DFT results

RuTe2 [Pa-3], at 6 GPa by SCAN (remark: doubtful: the gap is so narrow that the bands may be crossed or inverted) → computed smallest direct gap 0.458 eV
Mg2SnGeO6 [R3] by SevenNet-l3i5 (machine-learned potential) → formation energy -2.09 eV per atom
Ir₂Pd [I4/mmm], -2% uniaxial strain along [001] by DFT-PBE → mean transverse strain 0.655 %
Y₂Sc₂AlN₅ [R3m] by DFT-PBEsol → density 5.114 g/cm³, mean distance to the nearest neighbour 2.252 Å, lattice constant a 3.232 Å, lattice constant c 39.28 Å, mean distance from the Al site to its 6 nearest neighbours 2.172 Å
Ge₃C [P6̄m2] by GFN1-xTB (tight binding) → bulk modulus 76 GPa
B1 AlN by PET-MAD-S 1.6+D3(BJ) (machine-learned potential) (remark: without LO-TO splitting) → highest zone-center phonon 466 cm⁻¹; vs experiment: AlN (F-43m): highest zone-centre phonon 646 cm⁻¹ (film, infrared spectroscopic ellipsometry)
FeNbO4 [I-4m2] by DFT-PBE (remark: not the ground state) → formation energy -2.02 eV per atom
Au [Fm-3m] by DFT-PBE → density of states within about 0.2 eV of the Fermi level 0.291 states/eV per atom, mean Fermi velocity 13.32 10⁵ m/s, shear modulus (Hill average) 19.33 GPa, Young's modulus (Hill average) 55.48 GPa, elastic constant C11 156.8 GPa, elastic constant C12 134.3 GPa; vs experiment: shear modulus 28 GPa (fcc, polycrystal), Young's modulus 77 GPa (298 K, commercial purity), C11 186 GPa (fcc), C12 162.8 GPa (A1, single crystal, 298 K, adiabatic)